PBE+U gives As$_{2}$Gd$_{3}$Pd$_{2}$Si [Cmcm] an a of 4.265 Å, a cell length b of 10.92 Å and a c-axis length of 14.49 Å.
PBEsol gives a free-standing 2D crystal of SSeW an a of 3.209 Å, a cell length b of 5.550 Å, a mean distance to the closest neighbouring atom of 2.438 Å, a separation of the outermost nuclei along the surface normal of 3.386 Å, a distance from selenium to the closest atom in its first coordination shell of 2.522 Å and a maximum first-shell bond length around selenium of 2.527 Å.
PBEsol predicts that O$_{6}$PbSr$_{2}$Ti [P4mm] has an a of 3.929 Å, a c-axis length of 9.107 Å, a mass per unit volume of 6.218 g cm⁻³, a mean distance to the closest neighbouring atom of 2.094 Å, a distance from oxygen to the closest atom in its first coordination shell of 1.746 Å and a maximum first-shell bond length around oxygen of 2.102 Å.
r2SCAN predicts that AsCuPtS$_{2}$ [Cmc2$_{1}$] (+1.2% uniaxial strain along [010]) has an a of 3.745 Å, a cell length b of 16.02 Å, a c-axis length of 5.862 Å, a mass per unit volume of 7.511 g cm⁻³, a mean distance to the closest neighbouring atom of 2.294 Å and a distance from arsenic to the closest atom in its first coordination shell of 2.279 Å. Experiment gives AsCuPtS2 (Cmc21) a = 3.756, b = 15.876, c = 5.852 Å (diffraction, on the paper's own axes). Experiment gives unstrained AsCuPtS2 (daomanite, Ama2) a density of 7.57 g/cm³.
PBEsol gives hafnium zirconate [Pmmn] (at 3 GPa) an a of 3.555 Å, a cell length b of 3.555 Å, a c-axis length of 10.23 Å, a mass per unit volume of 8.567 g cm⁻³, a mean distance to the closest neighbouring atom of 2.066 Å and a distance from hafnium to the closest atom in its first coordination shell of 2.061 Å.
PBE predicts that MnFe2Co2 [Fmmm] (-1% biaxial strain in the (001) plane) has an a of 2.764 Å, a cell length b of 3.962 Å, a c-axis length of 20.21 Å, a mass per unit volume of 8.537 g cm⁻³, a mean distance to the closest neighbouring atom of 2.415 Å and a distance from manganese to the closest atom in its first coordination shell of 2.415 Å.
PBEsol predicts that Al$_{2}$BiLaO$_{6}$ [R32] (+1% biaxial strain in the (0001) plane) has an a of 5.423 Å, a c-axis length of 12.95 Å, a mass per unit volume of 7.518 g cm⁻³, a mean distance to the closest neighbouring atom of 2.022 Å, a distance from oxygen to the closest atom in its first coordination shell of 1.917 Å and a maximum first-shell bond length around oxygen of 1.930 Å.
r²SCAN+D3(BJ) gives Mo3ReS8 [Imm2] an a of 3.163 Å, a cell length b of 24.56 Å, a c-axis length of 5.503 Å, a mass per unit volume of 5.674 g cm⁻³, a mean distance to the closest neighbouring atom of 2.390 Å and a distance from molybdenum to the closest atom in its first coordination shell of 2.394 Å.
r2SCAN predicts that Ag3Ni2In [P-6m2] (-1% biaxial strain in the (0001) plane) has an a of 2.871 Å, a c-axis length of 13.11 Å, a mass per unit volume of 9.866 g cm⁻³, a mean distance to the closest neighbouring atom of 2.689 Å, a distance from indium to the closest atom in its first coordination shell of 2.634 Å and a maximum first-shell bond length around indium of 2.871 Å.
PBE predicts that Pb$_{4}$Sn$_{3}$Te$_{7}$ [C2/m] (+1% uniaxial strain along [100]) has an a of 20.23 Å, a cell length b of 4.593 Å, a c-axis length of 11.24 Å, a mass per unit volume of 7.124 g cm⁻³, a mean distance to the closest neighbouring atom of 3.238 Å and a distance from tellurium to the closest atom in its first coordination shell of 3.216 Å.
PBE+D3(BJ) gives SSe$_{3}$TaW [P3m1] an a of 3.317 Å, a c-axis length of 12.53 Å, a mass per unit volume of 8.816 g cm⁻³, a mean distance to the closest neighbouring atom of 2.523 Å, a distance from tungsten to the closest atom in its first coordination shell of 2.434 Å and a maximum first-shell bond length around tungsten of 2.550 Å.
PBEsol predicts that RuFe3Si4 [R3] (-1% biaxial strain in the (0001) plane) has an a of 6.274 Å, a c-axis length of 7.837 Å, a mass per unit volume of 7.104 g cm⁻³, a mean distance to the closest neighbouring atom of 2.272 Å, a distance from silicon to the closest atom in its first coordination shell of 2.258 Å and a maximum first-shell bond length around silicon of 2.857 Å.